Task: estimate the PBE0@PBE result for a sheet of SnSSe (remark: doubtful).
Answer: E$_{vac}$ − E$_{CBM}$ 4.81 eV

Task: estimate the MACE-MPA-0 (machine-learned potential) result for Sc$_{2}$LuAlO$_{6}$ (scandium lutetium aluminum oxide) (P$\bar{6}$m2).
Answer: lowest ω$_{opt}$(Γ) (< 0 if imaginary) -108.6 cm⁻¹

Q: What does PET-MAD-S 1.6 (machine-learned potential) give for ZnAl intermetallic (R$\bar{3}$m)?
A: The atomic volume is 15.2 Å³/atom.

Q: What does MACE-MPA-0 (machine-learned potential) give for HfNbTi2O8 (Pmmm)?
A: The atomic volume is 11.7 Å³/atom.

Task: estimate the GW (G₀W₀@PBE) result for InGaAlP3 (P3m1).
Answer: computed electronic band gap 1.64 eV

Q: What does DFT (PBE) give for a sheet of Bi$_{4}$Sb$_{2}$Te$_{9}$?
A: The E$_{vac}$ − E$_{CBM}$ is 3.78 eV.

As measured, unstrained Si3N4 (γ, spinel, Fd-3m) has a band gap of 5.05 eV (direct).
Task: estimate the HSE06@PBE result for gamma-Si$_{3}$N$_{4}$ ((110) plane strained biaxially by +1.6%).
Answer: computed direct gap E$_{g}$,dir 4.429 eV

Task: estimate the DFT-LDA result for NbAlB$_{4}$ (niobium aluminum boride) (Pmmm) ((100) plane strained biaxially by +2.4%, remaining dimensions unchanged).
Answer: electronic DOS in a window of about ±0.2 eV centered on the Fermi energy 0.236 states/eV per atom

Q: What does PET-OMat-S (machine-learned potential) give for Fe3InO6 (R3)?
A: The elastic tensor component C$_{44}$ is 65.19 GPa, the Poisson's ratio (Hill) is 0.323, the longitudinal acoustic velocity (polycrystalline average) is 6.863 km s⁻¹, the S-wave velocity of the polycrystalline material is 3.512 km s⁻¹ and the Debye temperature derived from elastic moduli is 523.3 K.

Q: What does EAM (force field) give for NiCu3 (Cmmm) (+1.2% biaxial strain in the (100) plane)?
A: The strain energy per atom is 2.734 meV atom⁻¹ and the avg. in-plane stress (+ = tension) is 3.085 GPa.

Experimentally, Co (Fm-3m) has a bulk modulus of 182 GPa (300 K).
Task: estimate the revPBE result for β-Co.
Answer: bulk modulus B$_{0}$ 186 GPa

Q: What does DFT (PBE) give for ScIn$_{2}$GaO$_{6}$ (scandium indium gallium oxide) (R3) ((0001) plane strained biaxially by -1.2%)?
A: The cell parameter a is 5.321 Å, the unit-cell parameter c is 14.59 Å, the D$_{calc}$ is 6.133 g/cm³, the average distance from each atom to its closest neighbor is 2.038 Å, the minimum first-shell coordination distance d$_{min}$ of Sc is 2.057 Å and the longest Sc–X distance (X = first-shell neighbor) is 2.190 Å.

Q: What does DFT (PBE) give for ReS2Se2V (P3m1) (remark: doubtful: it includes the strain energy of another functional's geometry)?
A: The formation energy from the elements is -0.52 eV/atom.

Task: estimate the PET-OMAD-S (machine-learned potential) result for WReO$_{6}$ (tungsten rhenium oxide) (Pmma) (ε_[100] = +1%, uniaxial).
Answer: atomic volume 13.5 Å³/atom

Q: What does DFT-LDA give for Ge$_{7}$C (C2/m) ((001) plane strained biaxially by +0.75%)?
A: The computed electronic band gap is 0.00 eV.

In experiments on unstrained CdTe (F-43m), the electron mass is 0.096 m_e.
Q: What does DFT (PBE) give for hexagonal CdTe ((0001) plane strained biaxially by -3%)?
A: The m$_{e}$* is 0.06 m_0.